Computed values

B3 beryllium sulphide (at 3 GPa) was studied in HSE06@PBE, where its calculated bandgap energy equals 4.0 eV. Measurements on BeS (F-43m) at ambient pressure find a band gap of 5.5 eV.
Ru₄Al₃Si (ruthenium aluminum silicide) (space group Im3̄m, cubic) was studied in WC (remark: doubtful: it includes the strain energy of another functional's geometry), where its formation energy referenced to the Pm3̄m phases of RuAl and RuSi equals -39.29 meV atom⁻¹.
potassium auride oxide (K₃AuO) (space group Pm3̄m, cubic) (at 1.5 GPa) was studied in r²SCAN, where its calculated bandgap energy equals 0.6 eV.
Within PET-MAD-S 1.6 (machine-learned potential), calcite-type magnesium carbonate (-0.8% biaxial strain in the (10-10) plane) is found to have a volume per atom of 9 Å³ per atom. Measurements on unstrained MgCO3 (R-3c) find a volume of 9.31 Å³/atom (297 K, diffraction).
cubic indium(III) nitride was studied in HSEsol, where its calculated bandgap energy equals 0.5 eV. Experiment gives it a band gap of 0.61 eV (zincblende, direct).
F1 Sb1 Sr1 Zn1 (space group P4/nmm, tetragonal) was studied in PBEsol (remark: without LO-TO splitting), where its highest Γ-point phonon frequency equals 259 cm^-1.
Within revPBE, antiperovskite MgCNi₃ (-2.4% biaxial strain in the (001) plane) is found to have a DOS within ~0.2 eV of E_F of 0.885 states/eV per atom, an E(ε) − E(0) of 13.52 meV atom⁻¹ and a mean in-plane stress σ_∥ (positive = tensile) of -8.871 GPa.
K5Na3S4 (space group P-43m) was studied in PET-OMAD-S (machine-learned potential), where its v_t (polycrystal) equals 2.166 km/s and its Debye temperature from elastic wave velocities equals 234.2 K.
Within PBEsol, rock-salt SrSe (space group Fm-3m) (+3% biaxial strain in the (001) plane) is found to have a volume per atom of 31 Å³ per atom. Experimentally, unstrained SrSe (Fm-3m) has a volume of 30.23 Å³/atom (diffraction).
Within r²SCAN, zirconium dialuminide (ZrAl₂) (space group P6/mmm, hexagonal) is found to have a calculated bandgap energy of 0.0 eV. Experiment gives ZrAl2 (P63/mmc) a band gap of 0 eV (a metal, no gap).
B2 AuZn was studied in PBEsol, where its volume per atom equals 15 Å³ per atom. In experiments on it, the volume is 15.58 Å³/atom (diffraction).
Ge1 Si3 (space group R3m, rhombohedral) was studied in LDA, where its volume per atom equals 20 Å³ per atom.